{"compound": "zinc-blende ZnS", "system": "[110] axis strained uniaxially by -0.5%", "experiment": "unstrained ZnS (F-43m): volume 19.78 Å³/atom (diffraction)", "method": "r2SCAN+D3(BJ)", "mean atomic volume [A^3/atom]": 19.1}
{"compound": "SiGa", "space_group": "Fm-3m", "method": "DFT (LDA)", "ρ_calc [g/cc]": 4.850, "mean nearest-neighbor separation [angstrom]": 2.558, "a-axis length [angstrom]": 5.117, "shortest Ga–X distance (X any atom) [angstrom]": 2.558}
{"compound": "CGeSiSn", "space_group": "No. 160", "method": "DFT (LDA)", "density of electronic states g(E) within roughly 0.2 eV on either side of the Fermi level [states/eV per atom]": 0.375, "average electron speed at the Fermi level [10⁵ m/s]": 8.095}
{"compound": "CMg₂PY", "space_group": "No. 99", "method": "DFT (r2SCAN)", "a-axis length [angstrom]": 4.125, "cell parameter along the c axis [angstrom]": 5.379, "ρ_calc [g/cc]": 3.275, "mean nearest-neighbor separation [angstrom]": 2.287}
{"compound": "MoReTe₄", "space_group": "No. 187", "method": "rev-vdW-DF2", "enthalpy of formation [eV atom⁻¹]": -0.01}
{"compound": "CoRh₂Zn₅", "space_group": "No. 2", "method": "DFT-PBE", "net spin moment [μB per atom]": 0.00}
{"compound": "AlInN₄Sc₂", "space_group": "No. 47", "system": "at p = 10 GPa", "method": "hybrid DFT (HSE06)", "computed E_g [eV]": 1.96}
{"compound": "Ba₂O₆TiZr", "space_group": "No. 225", "system": "(001) plane strained biaxially by +1.5%", "method": "DFT (LDA)", "hole effective mass (harmonic mean over directions) [mₑ]": 1.150, "energy difference ΔE with respect to the unstrained lattice [meV/atom]": 6.932, "mean in-plane stress (negative in compression) [GPa]": 5.442}
{"compound": "CdZn4O5", "space_group": "Cm", "method": "vdW-DF", "hole effective mass (harmonic mean over directions) [mₑ]": 0.392}
{"compound": "SnO", "space_group": "Pmn21", "experiment": "SnO (P4/nmm): volume 17.46 Å³/atom (diffraction)", "method": "DFT (LDA)", "mean atomic volume [A^3/atom]": 17.7}
{"compound": "GeSiSn₂", "space_group": "No. 156", "system": "(0001) plane strained biaxially by +1.5%", "method": "GFN1-xTB (tight binding)", "wavenumber of the lowest-lying optical phonon at the Brillouin zone centre (negative if imaginary) [cm⁻¹]": 27.50}
{"compound": "body-centered cubic metallic silver", "method": "PET-MAD-S 1.6 (machine-learned potential)", "elastic tensor component C11 [GPa]": 75.47, "elastic tensor component C12 [GPa]": 83.85, "elastic tensor component C44 [GPa]": 55.18}
{"compound": "corundum-type In2O3", "space_group": "R-3c", "experiment": "density 7.31 g/cm³ (rhombohedral, calculated from the unit cell), a = 5.483, c = 14.493 Å (powder XRD)", "method": "DFT-PBE", "ρ_calc [g/cc]": 6.960, "mean nearest-neighbor separation [angstrom]": 2.156, "a-axis length [angstrom]": 5.577, "cell parameter along the c axis [angstrom]": 14.75, "shortest In–X distance (X any atom) [angstrom]": 2.156}
{"compound": "CdMg₂O₄Zn", "space_group": "No. 99", "method": "DFT-PBE", "a-axis length [angstrom]": 3.129, "cell parameter along the c axis [angstrom]": 9.014, "ρ_calc [g/cc]": 5.463, "mean nearest-neighbor separation [angstrom]": 2.106}
{"compound": "indium monobromide (InBr)", "space_group": "No. 63", "system": "[100] axis strained uniaxially by -1%", "method": "DFT (LDA)", "energy difference ΔE with respect to the unstrained lattice [meV/atom]": 0.201, "tension-positive uniaxial stress [GPa]": -0.161}
{"compound": "W3MoS2Se6", "space_group": "P3m1", "system": "+1.6% biaxial strain in the (0001) plane, other dimensions held", "method": "GFN1-xTB (tight binding)", "energy difference ΔE with respect to the unstrained lattice [meV/atom]": 5.776, "mean in-plane stress (negative in compression) [GPa]": 3.016}
{"compound": "cesium strontium chloride (CsSrCl₃)", "space_group": "No. 63", "system": "(100) plane strained biaxially by +0.75%", "method": "DFT-PBEsol", "electron band mass [mₑ]": 0.41}
{"compound": "NaSb₂Se₄Tl", "space_group": "No. 12", "system": "[001] axis strained uniaxially by +2%", "method": "DFT-PBEsol", "a-axis length [angstrom]": 14.39, "lattice parameter b [angstrom]": 4.111, "cell parameter along the c axis [angstrom]": 7.353, "ρ_calc [g/cc]": 6.116, "mean nearest-neighbor separation [angstrom]": 2.857, "minimum distance from Na to its nearest neighbors [angstrom]": 3.013}
{"compound": "Cu₂Te₂Tl", "space_group": "No. 139", "experiment": "c = 15.21 Å (single crystal, single-crystal X-ray diffraction)", "method": "DFT-PBEsol", "ρ_calc [g/cc]": 8.287, "mean nearest-neighbor separation [angstrom]": 2.778, "a-axis length [angstrom]": 3.916, "cell parameter along the c axis [angstrom]": 15.33, "average Te-site bond length (4 nearest neighbors) [angstrom]": 2.601}
{"compound": "Cu2InGaO4", "space_group": "P-3m1", "method": "RPBE", "electron band mass [mₑ]": 0.45}
{"compound": "CuGaO₆Sn₂", "space_group": "No. 25", "method": "DFT (r2SCAN)", "density of electronic states g(E) within roughly 0.2 eV on either side of the Fermi level [states/eV per atom]": 0.139, "spin polarization near the Fermi level [%]": -72.88, "highest spin magnetic moment among all atomic sites [μB]": 0.168}
{"compound": "beta-nickel monoaluminide", "system": "with the lattice vectors of RuAl", "method": "SevenNet-0 (machine-learned potential)", "remark": "without LO-TO splitting", "top zone-centre optical mode [cm⁻¹]": 159}
{"compound": "zirconium digermanide (ZrGe₂)", "space_group": "No. 63", "system": "[100] axis strained uniaxially by +1.2%", "method": "DFT-PBEsol", "density of electronic states g(E) within roughly 0.2 eV on either side of the Fermi level [states/eV per atom]": 0.258, "energy difference ΔE with respect to the unstrained lattice [meV/atom]": 1.196, "tension-positive uniaxial stress [GPa]": 1.930}
{"compound": "AlBNSb", "space_group": "Cm", "method": "PET-OMat-S (machine-learned potential)", "remark": "doubtful: it includes the strain energy of another functional's geometry", "enthalpy of formation [eV atom⁻¹]": -0.13}